First-principles data

| Formula | Symmetry | experiment | Functional | Result |
|---|---|---|---|---|
| CuIn3Se5 | P1, #1 | - | HSE06 | calculated least direct gap 1.18 eV |
| RbBS2 | R-3c | - | HSE06 | calculated least direct gap 3.83 eV |
| LaAgO2 | R-3m | - | HSE06 | calculated least direct gap 4.28 eV |
| CdZn2S3 | Fdd2 | - | r2SCANh | calculated least direct gap 2.82 eV; calculated band gap with spin-orbit coupling 2.80 eV; density 4.41 g/cm³; energy above competing phases 12 meV/atom |
| Sr6ScGa(BO3)6 | R-3, #148 | - | HSE06 | calculated least direct gap 6.83 eV; calculated band gap with spin-orbit coupling 6.73 eV |
| Ba3B2N4 | P212121, #19 | - | HSE06 | calculated least direct gap 3.75 eV |
| Rb3RhF6 | Fm-3m, #225 | - | HSE06 | calculated least direct gap 4.79 eV |
| SrTi(PO4)2 | C2/c, #15 | density 3.492 g/cm³ (single crystal, 298 K, X-ray density, single-crystal X-ray diffraction); SrTi(PO4)2 (phase not stated): optical gap 3.6 eV (UV absorption edge, UV-Vis absorption) | HSE06 | calculated least direct gap 4.64 eV; calculated band gap with spin-orbit coupling 4.61 eV; density 3.43 g/cm³; energy above competing phases -9 meV/atom |
| Ga2S3 | R-3c, #167 | Ga2S3 (monoclinic, Cc): band gap 3.05 eV (single crystal, 300 K, thermoreflectance) | HSE06 | calculated least direct gap 1.74 eV |
| CaBi2Se4 | R-3m, #166 | - | HSE06 | calculated least direct gap 1.19 eV |
| ordered AlSb0.5P0.5 | I-42d, #122 | - | HSE06 | calculated least direct gap 1.80 eV; density 3.50 g/cm³; energy above competing phases 39 meV/atom |
| CuIn3P2S2 | Fmm2, #42 | - | HSE06 | calculated least direct gap 0.97 eV |
| In2ZrSe3 | P21/m, #11 | - | HSE06 | calculated least direct gap 0.47 eV |
| CaY2O4 | Pnma | - | HSE06 | calculated least direct gap 5.38 eV; density 4.84 g/cm³; energy above competing phases 69 meV/atom |
| CuIn3P2Se2 | P-4m2, #115 | - | HSE06 | calculated least direct gap 0.90 eV |
| HgCd4Te5 | I-4 | HgCd4Te5 (alloy, F-43m): band gap 1.05 eV (300 K, optical transmission) | r2SCANh | calculated least direct gap 1.30 eV; calculated band gap with spin-orbit coupling 1.02 eV; density 6.10 g/cm³; energy above competing phases 4 meV/atom |
| MgBeSe2 | I-42d | - | HSE06 | calculated least direct gap 3.65 eV; calculated band gap with spin-orbit coupling 3.52 eV |
| Ga2AlP3 | I-4m2 | - | HSE06 | calculated least direct gap 2.51 eV |
| UWO5 | P2221, #17 | - | HSE06 | calculated least direct gap 0.48 eV |
| MgHg2Se3 | Imm2, #44 | - | HSE06 | calculated least direct gap 0.93 eV; calculated band gap with spin-orbit coupling 0.83 eV; density 6.46 g/cm³; energy above competing phases 10 meV/atom |
| Ga2Ti2O7 | P21/c, #14 | - | HSE06 | calculated least direct gap 5.07 eV |
| Gd2Mo4O15 | P21/c, #14 | - | r2SCAN+U | calculated least direct gap 3.50 eV; calculated band gap with spin-orbit coupling 3.46 eV |
| Zn3Al2S6 | R3 | - | HSE06 | calculated least direct gap 3.85 eV |
| Y2Mo4O15 | P21/c, #14 | - | HSE06 | calculated least direct gap 4.86 eV |
| ZnGa2S4 | P-42m, #111 | - | HSE06 | calculated least direct gap 3.18 eV; calculated band gap with spin-orbit coupling 3.15 eV |
| orpiment (As2S3) | P21/c, #14 | band gap 2.5 eV (monoclinic); As2S3 (phase not stated): smallest direct gap 2.9 eV (single crystal, optical absorption and reflectivity) | HSE06 | calculated least direct gap 2.94 eV; calculated band gap with spin-orbit coupling 2.72 eV |
| CdInPSe | R3m, #160 | - | HSE06 | calculated least direct gap 1.36 eV |
| La2Zn2O5 | Pnma, #62 | - | HSE06 | calculated least direct gap 3.40 eV |
| Sr3Al3N5 | P-1, #2 | - | r²SCAN | calculated least direct gap 2.91 eV |
| CuAu-ordered In0.5Al0.5As | - | - | HSE06 | calculated least direct gap 1.53 eV |
| Na2MnS2 | Ibam, #72 | - | HSE06 | calculated least direct gap 3.63 eV |
| Hg2Cd2ZnSe5 | I-4m2 | - | HSE06 | calculated least direct gap 0.78 eV; calculated band gap with spin-orbit coupling 0.66 eV |